Computed values

## Mo1 O36 Pt17 (space group P-3m1)
optB86b-vdW results
enthalpy of formation: -0.63 eV/atom

## Fe2GeO4 (space group Fd-3m)
hybrid DFT (HSE06) results
enthalpy of formation: -1.68 eV/atom

## Sr2NiTeO6 (space group P-1)
DFT (r2SCAN) results
enthalpy of formation: -2.14 eV/atom

## Al2 Ca1 O16 Si6 (space group P1)
DFT (r2SCAN) results
enthalpy of formation: -3.12 eV/atom
expt.: Al2 Ca1 O16 Si6 (phase not stated): formation enthalpy = -1828 kcal/mol (298 K)

## pyrochlore Y2Ti2O7 (space group Fd-3m), no spin
r2SCAN+rVV10 results
enthalpy of formation: -3.71 eV/atom
expt.: Y2Ti2O7 (Fd-3m): formation enthalpy = -3870 kJ/mol (powder, 298.15 K, oxide melt solution calorimetry)

## Al1 Fe14 Si1 (space group P4/mmm)
DFT (r2SCAN) results
enthalpy of formation: -0.11 eV/atom

## C36 Mo1 Si35 (space group P3m1)
DFT (r2SCAN) results
enthalpy of formation: -0.24 eV/atom

## double perovskite Ba₂CaTeO₆
DFT (r2SCAN) results
enthalpy of formation: -2.63 eV/atom

## Bi8 Lu7 O32 Ru1 (space group P1)
B3LYP results
enthalpy of formation: -1.90 eV/atom

## As8 Ga31 Ni1 Sb24 (space group Cm)
r2SCAN+rVV10 results
enthalpy of formation: -0.23 eV/atom

## Ba1 I4 Sr1 (space group Imma)
r2SCAN+rVV10 results
enthalpy of formation: -1.95 eV/atom

## Ir1 Li1 Sn2 (space group Fm-3m)
DFT (r2SCAN) results
enthalpy of formation: -0.27 eV/atom

## F1 Nb16 (space group P4/mmm), NSP calculation
DFT (r2SCAN) results
enthalpy of formation: -0.13 eV/atom

## CsZr2Cl9 (space group P2/c)
r2SCAN+rVV10 results
enthalpy of formation: -2.25 eV/atom

## Bi2 Sn2 Te5 (space group P-3m1)
rev-vdW-DF2 results
enthalpy of formation: -0.26 eV/atom

## CdAlAsTe (space group R3m)
DFT (r2SCAN) results
enthalpy of formation: -0.47 eV/atom

## Ag2 K2 Se4 Sn1 (space group P2/c)
DFT (r2SCAN) results
enthalpy of formation: -0.76 eV/atom

## MoSi2-type Au2Al (space group I4/mmm)
r2SCAN+rVV10 results
enthalpy of formation: -0.30 eV/atom
expt.: Au2Al (γ): formation enthalpy = -0.3617 eV/atom

## Al1 K3 O3 (space group C2/m)
DFT (r2SCAN) results
enthalpy of formation: -2.18 eV/atom

## C1 Mg1 Sc2 (space group R-3m)
DFT (r2SCAN) results
enthalpy of formation: -0.45 eV/atom

## ScCoGe (space group P-62m)
DFT (r2SCAN) results
enthalpy of formation: -0.67 eV/atom

## Er5 P4 S1 (space group I4/m)
DFT (r2SCAN) results
enthalpy of formation: -2.01 eV/atom

## Ge1 Hf1 Te3 (space group Pnma)
DFT (r2SCAN) results
enthalpy of formation: -0.59 eV/atom

## Hg1 Se4 Zn3 (space group Pmn2₁)
HSEsol results
enthalpy of formation: -0.72 eV/atom